DFT results

beta-gallium(II) selenide (space group P63/mmc), freestanding sheet, 3 layers thick by HSE06@PBE -> E_vac − E_VBM 5.70 eV; vs observed: GaSe (phase not stated): ionisation energy 5.4 eV
Ga2TeSe (space group P3m1), freestanding sheet, 2 layers thick by PBE+D3(BJ) -> energy of cleavage 0.34 J/m2
Cu3Al4 (space group C2/m), (100) surface, film thickness 17.4 Å by r²SCAN -> WF 4.36 eV
CsCl-type ruthenium monosilicide (space group Pm-3m), (110) surface, film thickness 8.2 Å by SevenNet-0 (machine-learned potential) -> specific surface energy 0.67 J/m2
Sc5N4P (space group R-3m) by PBE -> density of states within about 0.4 eV of the Fermi energy 0.173 states/eV per atom
Hf3TiS4Se4 (space group P3m1) by PBE -> calculated E_LUMO − E_HOMO 0.158 eV
Al13Os4 (space group P-1), substitutional Sn on the Al site (Sn_Al) (site 7 of 7), 1 of 26 replaced by r2SCAN+rVV10 -> density of states within about 0.4 eV of the Fermi energy 0.207 states/eV per atom
KLaFeTaO6 (space group P4mm) by LDA (remark: not the ground state) -> density of states within about 0.4 eV of the Fermi energy 0.322 states/eV per atom, spin polarisation in the vicinity of the Fermi level -50.54 %, largest on-site spin moment 2.376 Bohr magnetons
TiTe2, Sb substituting for Ti in a sheet, 8.33% Sb by LDA -> density of states within about 0.4 eV of the Fermi energy 0.486 states/eV per atom
Li2PtSb (space group F-43m) by PBE -> density of states within about 0.2 eV of the Fermi energy 0.313 states/eV per atom, average vF 8.119 10⁵ m/s
HfSnSe4 (space group P2/m), freestanding sheet, 2 layers thick by rev-vdW-DF2 -> density of states within about 0.2 eV of the Fermi energy 0.257 states/eV per atom
Ti2V2GeSi7 (space group C2) by LDA -> density of states within about 0.4 eV of the Fermi energy 0.379 states/eV per atom
Na6Cl5Br (space group C2/m), neutral Br-on-Cl antisite defect (Br_Cl) (site 1 of 3), 36 atoms per supercell by PBEsol -> mean outward displacement of first-shell atoms from the defect site 0.070 Å, maximum displacement of a host atom from its unrelaxed position 0.074 Å
Hg2SSe (space group Pmc21), (110) surface, film thickness 11.0 Å by LDA -> electron affinity (EA) 5.21 eV
MgHfN2 (space group I-42d), (110) surface, film thickness 8.6 Å by HSE06@PBE -> electron affinity (EA) 2.34 eV
TaGe2 (space group P6222) by MACE-MPA-0 (machine-learned potential) -> average volume per atom 16.2 Å³/atom; vs observed: volume 15.79 Å³/atom (diffraction)
Si5C2Ge3 (space group Cm), Sb substituting for Ge (site 2 of 3), 1 in 9 by r²SCAN -> substitution energy E_sub 1.37 eV
GeSb2S2Te2, neutral Te-on-S antisite (3-fold site) in a sheet, 28-atom cell, from the pure elements by PET-OMat-S (machine-learned potential) -> defect formation energy -0.01 eV
TiO2 (space group Pnma), (010) surface, 5.7 Å film by HSE03 -> calculated VBM–CBM gap 4.66 eV; vs observed: bulk TiO2 (phase not stated): band gap 3.2 eV
TiPt3Si4 (space group Pm), substitutional As on the Si site (As_Si) (site 1 of 4), 1 of 16 replaced by r2SCAN+SOC (remark: doubtful: it includes the strain energy of another functional's geometry) -> substitution energy E_sub 0.42 eV
YInCl2 (space group R3m), freestanding sheet, 2 layers thick by PBE+D3(BJ) -> ⟨dNN⟩ 2.748 Å, thickness between the outermost atoms 15.09 Å, average spacing between neighboring layers 9.045 Å
Ta3Nb3Sn2 (space group Pmm2), substitutional Zr on the Ta site (Zr_Ta) (site 2 of 2), 8.33% Zr-doped by PBEsol (remark: doubtful) -> density of states within about 0.4 eV of the Fermi energy 0.995 states/eV per atom
cobalt diphosphide (CoP2) (space group P21/c), (001) surface, film thickness 10.2 Å by PBE -> specific surface energy 1.22 J/m2
La3Sc (space group P63/mmc), (0001) surface, film thickness 8.5 Å by LDA -> ⟨dNN⟩ 3.355 Å, film thickness (nucleus to nucleus) 5.561 Å, minimum nearest-neighbour distance 3.176 Å